Computed values

With r²SCAN+D3(BJ)-ATM, we obtain for AlTaO4 (F-43m) (remark: without LO-TO splitting) a top optical phonon of 1071 cm-1.

With DFT-LDA, we obtain for CN3Nb3V (P3m1, #156) a density of states within about 0.2 eV of the Fermi level of 0.419 states/eV per atom.

With r²SCAN, we obtain for In3AlP2As2 (P3m1) a volume of 25.7 Å³/atom.

Calculations on AgAu2Ni2Sn (Imm2, #44) with rMS-RPBEl yield a density of states within about 0.4 eV of the Fermi level of 0.759 states/eV per atom.

With AM05, we obtain for CoN (F-43m, #216) (P = 6 GPa) a volume of 9.0 Å³/atom.

Calculations on LaPt2Sn2 (I4/mmm, #139) with GGA-PBEsol (remark: doubtful) yield a Drude plasma energy (along c) of 3.532 eV.

With PBEsol+D3(BJ), we obtain for Zn3S2Te (P63mc) a volume of 21.9 Å³/atom.

With BEEF-vdW, we obtain for Pb2Se2SnTe (P3m1, #156) (remark: without LO-TO splitting) a top optical phonon of 140 cm-1.

Calculations on Ca4S3Se (Pm-3m, #221) with WC yield a calculated smallest direct gap of 2.168 eV.

Calculations on Al3Au2HfIrTi2 (Amm2, #38) with r²SCAN yield a volume of 16.9 Å³/atom.

With HSE12s, we obtain for Cd5SSe5Zn (R3, #146) ((0001) biaxial strain, ε∥ = +1%, ε⊥ = 0) a calculated band gap of 1.82 eV.

Calculations on CuPd (C2/m, #12) with r²SCAN+D3(BJ) yield a volume of 13.0 Å³/atom. In the lab, CuPd (Pm-3m) shows a volume of 13.34 Å³/atom (diffraction).

Calculations on Ta2GaC MAX phase (P63/mmc) with SevenNet-l3i5 (machine-learned potential) yield a volume of 14.4 Å³/atom.

With PET-OMat-S (machine-learned potential), we obtain for AlGaMn4 (Cmmm, #65) ((001) biaxial strain, ε∥ = -3.6%, ε⊥ = 0) an energy relative to the unstrained cell of 50.32 meV/atom and a mean in-plane stress, positive in tension of -21.58 GPa.

Calculations on FrI4K3 (Cmmm, #65) with HISS+SOC (remark: without LO-TO splitting) yield a top optical phonon of 114 cm-1.

Calculations on B19 NiTi with r²SCAN yield a mean Fermi velocity of 2.941 10⁵ m/s.

With AM05, we obtain for Li5Mn (Cmmm, #65) (remark: not the ground state; doubtful: it includes the strain energy of another functional's geometry) an energy of formation of 0.31 eV/atom.

With r²SCAN, we obtain for Ti6Zn2As (P-62m) a volume of 16.2 Å³/atom.

With GGA-PBEsol, we obtain for Ba2O6RuZn (Fm-3m, #225) (+1% [111] uniaxial strain) (remark: not the ground state) a volume of 12.9 Å³/atom.

Calculations on Ta2CoAl3 (R-3m) (at 5 GPa) with HSE yield a volume of 14.1 Å³/atom.

With rev-vdW-DF2, we obtain for GaHfRhRu (F-43m, #216) ((001)-plane biaxial strain: +4.5%) a density of states within about 0.2 eV of the Fermi level of 0.209 states/eV per atom, a mean Fermi velocity of 3.699 10⁵ m/s, an energy relative to the unstrained cell of 64.25 meV/atom and a mean in-plane stress, positive in tension of 14.38 GPa.

Calculations on CaWO4 (I41/a) (+0.75% biaxial strain in the (001) plane) with RS-DDH yield a calculated smallest direct gap of 6.706 eV.

Calculations on CdMg2S6Zn3 (P3m1, #156) with optB86b-vdW yield a hole mass (harmonic mean over directions) of 0.633 m_e.

With r²SCAN+rVV10, we obtain for C8Lu (P6/mmm, #191) (at the lattice parameters of LaC8) a density of states within about 0.2 eV of the Fermi level of 0.243 states/eV per atom.

With rVV10, we obtain for 4H-S2Sn (P63mc, #186) ([1-100]–[11-20] shear strain: +1.5%) a lowest optical phonon at the zone centre (negative if imaginary) of 28.13 cm⁻¹.

Calculations on CdMgTe4Zn2 (I-4, #82) with PET-MAD-S 1.6 (machine-learned potential) yield a volume of 31.3 Å³/atom.

With r²SCAN, we obtain for AgCu2FrSe2 (C2/m, #12) ((010)-plane biaxial strain: +2%) a volume of 33.0 Å³/atom.

Calculations on LiNbO3-type O3SnZn (+3% [1-100] uniaxial strain) with PET-MAD-S 1.6 (machine-learned potential) yield a volume of 11.4 Å³/atom.

Calculations on N2O3Sc4 (C2/m, #12) with MACE-MPA-0 (machine-learned potential) yield a volume of 12.5 Å³/atom.

With PBEsol+DMFT, we obtain for δ1-MoN a largest lasting moment of a d shell in the paramagnet of 0.089 μB, a largest instantaneous moment of a d shell of 1.697 μB and a mass enhancement of the quasiparticles of 1.113.

Calculations on CrCuSe4 (P2/m) with HSE yield a largest spin moment on one atom of 3.086 μB.

Calculations on C6Si5V (P3m1, #156) with GGA-PBEsol yield an energy of formation of -0.14 eV/atom.